First-principles data

We ran DFT-PBEsol on BaSc2HfO6 [P4/mmm] and found that its D_calc is 6.593 g cm⁻³, its ⟨dNN⟩ is 2.127 Å, its a is 3.948 Å, its lattice constant c is 8.107 Å and its ⟨d⟩ from the Sc site to its 6 NNs is 2.014 Å. We ran LDA+U on La2BiNiO6 [P4/mmm] and found that its net magnetic moment μ is 0.19 μB/atom. We ran PET-MAD-S 1.6 (machine-learned potential) on NaCl-type lanthanum arsenide and found that its Hill-averaged shear modulus GH is 44.77 GPa, its Hill-averaged Young's modulus is 108.0 GPa, its elastic stiffness coefficient c11 is 156.5 GPa, its elastic stiffness coefficient c12 is 13.70 GPa and its elastic stiffness coefficient c44 is 32.45 GPa. We ran DFT-PBEsol on Rb2AgSb [Cmcm] (+1.6% biaxial strain parallel to (100)) and found that its direction-averaged hole mass mh (harmonic mean) is 1.870 m0, its ΔE vs. the undeformed cell is 2.270 meV per atom and its average in-plane normal stress (+ tensile, − compressive) is 0.629 GPa. We ran DFT-PBE on ordered In0.25Al0.75Sb [Amm2] (uniaxial [001] strain of +2%) and found that its calculated energy band gap is 0.58 eV. We ran DFT (LDA) on a sheet of V2S3Se and found that its DOS within ~0.2 eV of EF is 0.950 states/eV per atom, its spin polarization around the Fermi energy is -2.45 % and its largest single-site spin moment (m_max) is 0.136 Bohr magnetons. We ran PET-OMAD-S (machine-learned potential) on ScNi2 [Fd-3m] ((001) in-plane biaxial strain of +1%, no out-of-plane cell relaxation) and found that its ΔE vs. the undeformed cell is 2.603 meV per atom and its average in-plane normal stress (+ tensile, − compressive) is 3.089 GPa. When tetradymite-type Bi2Se2Te (uniaxial [11-20] strain of +0.8%) is calculated with DFT (LDA), the ΔE vs. the undeformed cell is 0.345 meV per atom and the uniaxial stress σ (positive in tension) is 0.473 GPa. When Cs2VCl3Br3 [R3m] (at a pressure of 3 GPa) is calculated with DFT-r2SCAN, the calculated energy band gap is 0.00 eV. We ran DFT-PBEsol on Nb2Ti3W3N8 [P3m1] and found that its DOS within ~0.4 eV of EF is 0.344 states/eV per atom. We ran PBE+U on MnSnAs2O8 [C2/c] and found that its largest single-site spin moment (m_max) is 3.130 Bohr magnetons. When thallium indium diselenide [I4/mcm] is calculated with DFT-PBE, the calculated energy band gap is 0.74 eV. Experiment gives it a band gap of 1.21 eV (single crystal, indirect). When ScMn4AlO7 [P63/mmc] is calculated with DFT-r2SCAN, the largest single-site spin moment (m_max) is 4.450 Bohr magnetons. We ran DFT-r2SCAN on La2FeGaO6 [R-3] (lattice fixed to that of La2FeAlO6) and found that its net magnetic moment μ is 0.50 μB/atom. When AlTaCSi [R3m] is calculated with DFT-PBE, the formation enthalpy is -0.20 eV atom⁻¹. We ran PET-OMat-S (machine-learned potential) on ZrTi2N3 [P-3m1] (P-3m1 order with 17% unlike pairs) and found that its energy relative to the P-3m1 ordering with 33% unlike pairs is -1.153 meV per atom. We ran DFT-PBEsol on ScGaAl2N4 [P3m1] ((0001) in-plane biaxial strain of -1.5%, no out-of-plane cell relaxation) and found that its me* is 0.98 m0. When ordered Cd0.2Zn0.8Te [I-4m2] (uniaxial [001] strain of +0.5%) is calculated with bond-order (force field), the ΔE vs. the undeformed cell is 0.082 meV per atom and the uniaxial stress σ (positive in tension) is 0.185 GPa. We ran CHGNet 0.3.0 (machine-learned potential) on B3Al2Sb5 [I-4m2] (-0.5% biaxial strain in the (001) plane) (remark: doubtful: it relaxed to a cell whose proportions differ from the given one's by over 8%) and found that its cell volume per atom is 22.0 Å^3/atom. We ran SevenNet-0 (machine-learned potential) on Co2AgAl [P-6m2] and found that its elastic stiffness coefficient c44 is 47.58 GPa, its Poisson's ratio from the Hill-averaged bulk and shear moduli is 0.331, its longitudinal wave speed cL in a polycrystal is 4.745 km s⁻¹, its polycrystalline transverse sound velocity is 2.385 km s⁻¹ and its ΘD (elastic) is 335.6 K. When ordered GaAs0.75Sb0.25 [Amm2] (lattice fixed to that of Ga4P3Sb) is calculated with DFT-PBEsol, the lowest ω_opt(Γ) (< 0 if imaginary) is 28.89 cm⁻¹. We ran DFT-PBE on HfNb3O8 [Immm] (-1% biaxial strain parallel to (001)) and found that its a is 6.060 Å, its cell length b is 6.796 Å, its lattice constant c is 6.999 Å, its D_calc is 6.743 g cm⁻³, its ⟨dNN⟩ is 2.035 Å and its shortest O nearest-neighbour distance is 2.014 Å. We ran PET-OMAD-S (machine-learned potential) on GeSi2N4 [Pm] (-1.2% biaxial strain parallel to (100)) and found that its cell volume per atom is 10.9 Å^3/atom. When copper indium diselenide [R3m] (uniaxial [11-20] strain of +1%) is calculated with PET-OMat-S (machine-learned potential), the cell volume per atom is 25.4 Å^3/atom. Experiment gives unstrained CuInSe2 (I-42d) a volume of 24.29 Å³/atom (diffraction). We ran PBE+D3(BJ) on CuGaSeTe [P-3m1] and found that its DOS within ~0.2 eV of EF is 0.610 states/eV per atom. When TaNi2 [I4/mmm] (at a pressure of 5 GPa) is calculated with DFT-PBE, the cell volume per atom is 12.9 Å^3/atom. Measurements on TaNi2 (I4/mmm) at ambient pressure find a volume of 13.23 Å³/atom (diffraction). When CoPtGeSi [P4mm] is calculated with PET-OMat-S (machine-learned potential), the B0 is 174 GPa. We ran DFT-r2SCAN on Pt3NiGe2Si2 [Pm] (uniaxial [001] strain of +1.2%) and found that its DOS within ~0.4 eV of EF is 0.288 states/eV per atom, its ΔE vs. the undeformed cell is 1.050 meV per atom and its uniaxial stress σ (positive in tension) is 1.739 GPa. When WC-type molybdenum mononitride [P-6m2] (+2.4% biaxial strain parallel to (0001)) is calculated with DFT (LDA), the lowest ω_opt(Γ) (< 0 if imaginary) is 486.8 cm⁻¹. When PbSnP2 [R3m] (+1.5% biaxial strain parallel to (0001)) is calculated with PBE+D3(BJ), the cell volume per atom is 31.3 Å^3/atom. We ran PBE+U on BiMn3O6 [P6_3mc] and found that its largest single-site spin moment (m_max) is 3.900 Bohr magnetons. When NiFe [Pm-3m] is calculated with DFT-PBE, the DOS within ~0.2 eV of EF is 1.599 states/eV per atom, the mean Fermi velocity ⟨vF⟩ is 2.648 10⁵ m/s, the spin polarization around the Fermi energy is -79.13 % and the largest single-site spin moment (m_max) is 2.814 Bohr magnetons. When NiFe (alloy, Fm-3m) is measured, the ordered moment is 2.6 μB (for Fe, neutron diffuse scattering).